Computed values

Ba$_4$P$_2$S in Pnma
functional: r2SCAN+rVV10
elastic shear modulus: 15 GPa
Young's modulus E: 40 GPa

AuLa$_2$Sb$_4$ in P$\bar{4}$m2
functional: PBEsol
calculated bandgap energy: 0.0 eV

TiMgK$_2$O$_4$ in Pca2$_1$
functional: HSE06
calculated direct band gap: 5.85 eV

GdV3O6 in Pnma, interstitial He
functional: r²SCAN
He binding energy (one added atom): -0.37 eV
ΔV$_{rel}$(He_i): 1.2 Å^3
change in total magnetic moment of the cell on adding one He atom: 0.00 μ_B

(001)-oriented Ag$_2$Ru$_2$ZrY$_2$ surface in I4/mmm, slab: large
functional: BEEF-vdW, on RPBE's structures
H adsorption energy (BEEF-vdW): 0.15 eV
ΔE_CO* (BEEF-vdW): -0.06 eV
difference in adsorption energies (H minus CO) at the BEEF-vdW level: 0.20 eV

ordered Cd$_{0.75}$Zn$_{0.25}$P$_2$ in P2$_1$
functional: r²SCAN
formation energy per atom: -0.2 eV/atom

PtNi$_9$ in Cmmm
functional: r²SCAN
γ (most stable face and termination): 1.99 J m-2
work function Φ for the most stable facet and termination: 4.89 eV
top-view Pt coverage of the most stable facet: 11 %

Sc$_3$Pd$_4$Na$_3$Te$_{14}$ in R3m
functional: r2SCAN+rVV10
ρ$_{calc}$: 6.29 g cm⁻³
E$_{hull}$ (compound itself excluded from the hull): 59 meV per atom
E$_{coh}$ per atom: 3.69 eV/atom
D(E$_F$): 0.31 per eV per atom

MoTaTi$_2$C$_4$ in P6$_3$/mmc, Cu at infinite dilution
functional: r²SCAN
enthalpy of solution of Cu: 2.72 eV
enthalpy of solution of Cu at saturation: 2.72 eV
V(cell with one Cu solute) − V(pristine cell): 8.9 Å^3
solution enthalpy difference (at saturation minus from the element): 0.00 eV

(10$\bar{1}$3)-oriented Mo$_5$N$_3$ surface in P6$_3$/mmc
functional: r²SCAN
surface formation energy: 2.6 J m-2

CuCsSiS$_3$ in C2/m
functional: PBEsol
elastic shear modulus: 4 GPa
Young's modulus E: 11 GPa

RuThTe in F$\bar{4}$3m
functional: HSE06
calculated direct band gap: 1.10 eV

(01$\bar{1}$8)-oriented Nb$_2$Ti$_7$N$_9$ surface in R$\bar{3}$m
functional: r²SCAN
surface formation energy: 2.0 J m-2

In$_3$Cd$_3$As$_2$PSe$_3$ in Cm
functional: HSE06
calculated bandgap energy: 0.9 eV

Ti$_6$CuN$_3$S$_6$ in P$\bar{3}$1m
functional: r²SCAN
atomic volume: 14 Å³ per atom

VAgCs$_2$Se$_2$S$_2$ in Fdd2
functional: r²SCAN
formation energy per atom: -1.1 eV/atom

Ti$_5$HfBaO$_3$N$_5$ in I4/mmm
functional: r²SCAN
γ (most stable face and termination): 0.57 J m-2
work function Φ for the most stable facet and termination: 0.87 eV

Al$_2$CaS$_4$ in Pnma
functional: an estimate of Ce³⁺'s light (r2SCAN+U ΔSCF and a learned potential's force constants)
estimated Stokes shift of the Ce³⁺ emission: 0.19 eV
estimated bandwidth of each component of the Ce³⁺ emission doublet at room temperature: 173 meV

GeS in I4/m
functional: r2SCAN+rVV10
atomic volume: 23 Å³ per atom
expt.: GeS (Pnma): volume = 20.54 Å³/atom (diffraction)

Li11Zr24N36 in Pmmm
functional: r²SCAN
atomic volume: 12 Å³ per atom

OsRuHf$_2$ in Fm$\bar{3}$m
functional: r²SCAN
formation energy per atom: -0.8 eV/atom

VTa$_2$Li$_3$O$_6$ in Cmcm, interstitial H atom
functional: the study of a defect (r2SCAN, against HSE06's band edges)
formation energy of the defect with the Fermi level at mid-gap, under growth conditions that favour it: 2.27 eV
E$_f$(H_i⁺) at the VBM referenced to H$_2$(g): 1.51 eV

(0001)-oriented Au$_2$Ba$_4$Br surface in R$\bar{3}$m
functional: r²SCAN
ΔE$_{ads}$ of undissociated NH$_3$ at the r²SCAN level: -0.55 eV

Be$_3$ZnTe$_4$ in P6$_3$mc, interstitial H atom
functional: the study of a defect (r2SCAN, against HSE06's band edges)
formation energy of the defect with the Fermi level at mid-gap, under growth conditions that favour it: 1.60 eV

ordered Mg$_{1.5}$Cd$_{0.5}$ZnAs$_2$ in P4$_2$mc
functional: r²SCAN
ρ$_{calc}$: 4.49 g cm⁻³
E$_{hull}$ (compound itself excluded from the hull): 31 meV per atom
E$_{coh}$ per atom: 2.54 eV/atom

ordered Ba$_{1.5}$Sr$_{0.5}$C$_3$ in Pm
functional: r2SCAN+rVV10
bulk modulus K: 54 GPa

Ni$_3$Ti in R$\bar{3}$m
functional: r²SCAN
formation energy per atom: -0.5 eV/atom
expt.: Ni3Ti (P63/mmc): formation enthalpy = -138.8 kJ/mol (298 K)

CrIn$_2$Te$_4$ in C2
functional: r²SCAN
formation energy per atom: -0.4 eV/atom

(100)-oriented AlGdO$_3$ surface in Pnma
functional: r²SCAN
surface formation energy: 1.1 J m-2

NaCa4B3N6 in Im-3m
functional: HSE06
calculated bandgap energy: 3.2 eV

(0001)-oriented W$_2$MgN$_4$ surface in R$\bar{3}$m
functional: r²SCAN
workfunction: 7.0 eV

KNi10Ge5 in P4/m
functional: r²SCAN
remark: the magnetic order is undecided
total magnetic moment per atom: 0.0 Bohr magnetons per atom